DFT results

## type-VIII clathrate elemental silicon
PET-OMat-S (machine-learned potential) results
cell volume per atom: 22.4 Å³ per atom
expt.: Si (Fd-3m): volume 20.02 Å³/atom (298 K, diffraction)

## dibismuth tritelluride (space group #166)
rev-vdW-DF2 results
theoretical direct band gap: 0.303 eV
expt.: smallest direct gap 0.18 eV

## In₂AsP (space group #115), ε_[001] = +1%, uniaxial
PBE results
strain energy Es: 0.443 meV/atom
uniaxial normal stress (compression negative): 0.508 GPa

## W₃MoS₈ (tungsten molybdenum sulfide) (space group #187), ε_[0001] = +1.2%, uniaxial
GFN1-xTB (tight binding) results
strain energy Es: 0.606 meV/atom
uniaxial normal stress (compression negative): 0.891 GPa

## AuZn3 (space group Pm-3m), on the lattice of AuCu3
r²SCAN results
bulk modulus: 219 GPa

## intermetallic TiCo₂Cu (space group #156)
PBE results
density of states within about 0.2 eV of the Fermi energy: 0.908 states/eV per atom
Fermi velocity averaged over the Fermi surface: 2.531 10⁵ m/s
degree of spin polarisation around EF: -29.18 %
maximum spin magnetic moment on a single atom: 1.641 μ_B

## InAlSb₂ (indium aluminum antimonide) (space group #115)
GW (G0W0@PBE) results
theoretical direct band gap: 0.784 eV

## W₂SeTe₃ (space group #164)
PET-MAD-S 1.6 (machine-learned potential) results
remark: doubtful: it includes the strain energy of another functional's geometry
total energy with respect to the P3m1 configuration with 7% unlike-atom pairs: -0.670 meV/atom

## hexagonal MnPtGa (space group P63/mmc), spins alternating (0001) planes
LDA results
net magnetization: 0.00 Bohr magnetons per atom
expt.: MnPtGa (Ni2In type, P63/mmc): saturation moment per atom 1.05 μB (powder, magnetometry)

## InGa₅P₃As₃ (space group #156), at 4.5 gigapascals
r²SCAN results
cell volume per atom: 21.4 Å³ per atom

## intermetallic NbCoAl (space group #38)
PBEsol results
cell volume per atom: 13.7 Å³ per atom

## intermetallic Fe₄CoPtNi₂ (space group #99)
PBE results
cell volume per atom: 12.2 Å³ per atom

## Ba₂PCl (space group #166)
AM05 results
theoretical direct band gap: 1.459 eV

## NbS2I2, sheet
LDA results
valence band maximum below the vacuum level: 5.72 eV

## InScO₃ (indium scandium oxide) (space group #156), (11-20) in-plane biaxial strain of -2.4%
r²SCAN results
me*: 0.38 m₀

## Ga3As2Sb (space group Imm2), -3% biaxial strain in the (100) plane, other dimensions held
MACE-MPA-0+D3(BJ) (machine-learned potential) results
strain energy Es: 22.83 meV/atom
average in-plane stress (tensile positive): -5.343 GPa

## tantalum(IV) selenide, two-dimensional structure, +1.5% uniaxial strain along the shortest lattice vector
LDA results
lowest ω_opt(Γ) (< 0 if imaginary): 134.9 cm^-1

## Ni₂SnP (nickel tin phosphide) (space group #62)
PBE results
maximum spin magnetic moment on a single atom: 0.000 μ_B

## Ti₅CoSb₃ (titanium cobalt antimonide) (space group #193)
PBE results
ΔEf: -0.49 eV atom⁻¹

## KNaTaNbO₆ (space group #47), (100) in-plane biaxial strain of -1.6%
PBEsol results
lattice parameter a: 3.989 angstrom
lattice constant b: 5.520 angstrom
lattice constant c: 5.522 angstrom
ρ: 5.899 g/cm³
average nearest-neighbour interatomic distance: 2.121 angstrom
minimum first-shell coordination distance d_min of Ta: 1.955 angstrom

## Ga₂GeSiO₇ (space group #8)
SevenNet-l3i5 (machine-learned potential) results
remark: doubtful: it relaxed to a cell whose proportions differ from the given one's by over 8%
lowest ω_opt(Γ) (< 0 if imaginary): -36.35 cm^-1

## In₃Ga₃S₂Se₄ (space group #8), uniaxial ε_[100] = -3%, ε⊥ = 0
rev-vdW-DF2 results
theoretical direct band gap: 0.359 eV

## yttrium monoaluminate (space group #167)
PBEsol results
cell volume per atom: 10.0 Å³ per atom
expt.: YAlO3 (P63/mmc): volume 12.34 Å³/atom (diffraction)

## bismuth(I) chloride (space group #12)
r2SCAN+D3(BJ) results
cell volume per atom: 31.3 Å³ per atom